monoclinic Al₅NAs₂Sb₂ [Cm, #8], at a pressure of 0.5 GPa by r²SCAN => atomic volume 22.8 Å^3/atom
monoclinic SrCuMnGe₂ [C2, #5] by HSEsol (remark: not the ground state; doubtful: it includes the strain energy of another functional's geometry) => energy relative to the I4̄m2 ordering 71.59 meV/atom
trigonal SnSiTe₃ [P3̄1m, #162], biaxially strained by +1.5% in the (0001) plane by r2SCAN+rVV10 => εzz (z normal to the (0001) plane) -1.420 %
monoclinic Sr₃Zn₄Si₂ [C2/m, #12] by HSE06 => near-Fermi-level density of states (DOS, window half-width ≈ 0.2 eV) 0.352 states/eV per atom
tetragonal HgPbSe₂ [P4̄m2, #115] by TM => atomic volume 33.9 Å^3/atom
C6N6O3 [P21] by HISS => me* 2.30 mₑ
L10 iron palladium [P4/mmm, #123] by PBEsol (remark: without LO-TO splitting) => highest Γ-point phonon frequency 250 1/cm
monoclinic Fe₂Co₂Cu₅Au₃ [Cm, #8] by r²SCAN => ΔHf 0.11 eV atom⁻¹
orthorhombic Ti₅Ga₃ [Cmmm, #65] by PET-MAD-S 1.6 (machine-learned potential) => atomic volume 16.0 Å^3/atom [expt.: Ti5Ga3 (P63/mcm): volume = 16.55 Å³/atom (diffraction)]
tetragonal Pb₄ZnS₄Te [I4/m, #87] by PBEsol => calculated direct band gap 1.029 eV
trigonal Pb₃Hg₃S₂Se₄ [P3̄m1, #164] by optB88-vdW (remark: doubtful: it includes the strain energy of another functional's geometry) => ΔHf -0.34 eV atom⁻¹
rhombohedral W₃Co₃Al₂ [R32, #155] by MACE-MPA-0 (machine-learned potential) => lowest zone-center optical phonon frequency (negative if imaginary) -48.15 1/cm
tetragonal Rb₅RhTeO₂ [P4/mmm, #123] by r²SCAN => total magnetic moment per atom 0.22 Bohr magnetons per atom
NbSnS2Se2 [P-3m1] by rVV10 => ΔHf -0.62 eV atom⁻¹
rhombohedral Au₃NbSe₃Te [R3m, #160] by PET-OMat-S+D3(BJ) (machine-learned potential) => atomic volume 27.4 Å^3/atom
hexagonal W₂Fe₃Si [P6₃/mmc, #194], ++− spin pattern by r²SCAN => maximum local spin moment 2.397 μ_B
triclinic C₃H₇PO₂ [P1̄, #2] by r2SCAN+D3(BJ) => atomic volume 10.1 Å^3/atom
monoclinic HfZr₅C₆ [C2/m, #12], biaxially strained by +1.5% in the (100) plane by PBEsol => atomic volume 12.9 Å^3/atom
Na2BrI [R-3m] by r²SCAN => bulk modulus B 19 GPa
cubic RbPbRhF₆ [F4̄3m, #216], at a pressure of 2 GPa by OFR2 => calculated band gap Eg 2.09 eV
orthorhombic Gd₄SnPTe₂ [Cmmm, #65], P2/m ordering, 62% unlike pairs by PBEsol => near-Fermi-level density of states (DOS, window half-width ≈ 0.4 eV) 1.677 states/eV per atom, near-EF spin polarization -77.17 %, maximum local spin moment 6.941 μ_B, E_rel (reference: P2/m ordering, 46% unlike pairs) 26.43 meV/atom
orthorhombic PbZn₃Se₃Te [Imm2, #44] by GW (G0W0 from r2SCAN) => calculated direct band gap 1.919 eV
monoclinic AgNiI₄ [C2, #5], sheared by +4.5% between the [010] and [100] axes by LDA => total magnetic moment per atom 0.00 Bohr magnetons per atom
r-boron nitride [R3m, #160], at a pressure of 3 GPa by r2SCAN+rVV10 => a-axis lattice constant 2.494 Å, lattice parameter c 9.216 Å, mass density 2.490 g/cm³, mean nearest-neighbor separation 1.440 Å, shortest B–neighbor distance in the first coordination shell 1.440 Å, longest center-to-vertex distance in the B coordination polyhedron 1.440 Å [expt.: BN (r-BN, R3m) at ambient pressure: a = 2.504, c = 10 Å (298 K, X-ray structural analysis); BN (rhombohedral, R3m) at ambient pressure: density = 2.25 g/cm³]